Calculated properties

formula & case & method & volume per atom [Å^3/atom] & measured \\
\hline
β-Ga2O3 & spin-paired calculation & r2SCAN & 10.5 & Ga2O3 (C2/m): volume 10.44 Å³/atom (273 K, diffraction) \\